First-principles data

Sn3PO4F3 (R3), +1.6% uniaxial strain along [1-100] by MACE-MPA-0 (machine-learned potential) → cell volume per atom 19 A^3/atom; vs lab value: unstrained Sn3PO4F3 (R3): volume 17.34 Å³/atom (diffraction)